Compound & Symmetry & System & experiment & Theory & Remark & Result \\
\hline
CdHgSe$_5$Zn$_3$ & R3m, no. 160 & - & - & PET-OMAD-S (machine-learned potential) & - & G$_{VRH}$ 20.75 GPa; VRH Young's modulus 55.44 GPa; second-order elastic constant C$_{11}$ 82.30 GPa; second-order elastic constant C$_{12}$ 43.24 GPa; second-order elastic constant C$_{13}$ 38.57 GPa; second-order elastic constant C$_{33}$ 102.5 GPa \\
CrV$_3$Zr$_2$ & R$\bar{3}$m, no. 166 & - & - & DFT-HSE06 & - & lowest zone-center optical phonon frequency (negative if imaginary) 164.7 cm-1 \\
KLi$_2$NaTe$_2$ & P4mm, no. 99 & - & - & PBEsol on HSE06 bands+SOC & - & spherically averaged electron mobility μ$_n$ (300 K) 80.44 cm2/V·s; electron mobility perpendicular to the c axis at 300 K 84.26 cm2/V·s; electron mobility along the c axis at 300 K 72.79 cm2/V·s \\
L10 MnPt & - & +1.6% uniaxial strain along [001] & unstrained MnPt (P4/mmm): a = 2.726, c = 3.712 Å (diffraction) & DFT-r2SCAN & doubtful: the run may have ended in a false, metastable or unconverged electronic or spin state & lattice parameter a 2.823 Å; c 3.719 Å \\
BHf$_5$N$_4$ & I4/m, no. 87 & at 3 GPa & - & DFT-PBEsol & without LO-TO splitting & highest phonon wavenumber at q = 0 (without LO–TO splitting) 690 cm-1 \\
Ag$_3$O$_4$P & P$\bar{3}$m1, no. 164 & - & Ag3O4P (P-43n): volume = 13.68 Å³/atom (diffraction) & DFT-PBEsol & - & volume 13.5 Å^3/atom \\
Cl$_6$Tl$_2$W & Fm$\bar{3}$m, no. 225 & - & - & MS2 & - & density of states N(E) averaged over approximately E$_F$ ± 0.2 eV 1.206 states/eV per atom \\
MgS$_3$Zn$_2$ & Cmc2$_1$, no. 36 & - & - & DSH & - & calculated smallest direct gap 4.579 eV \\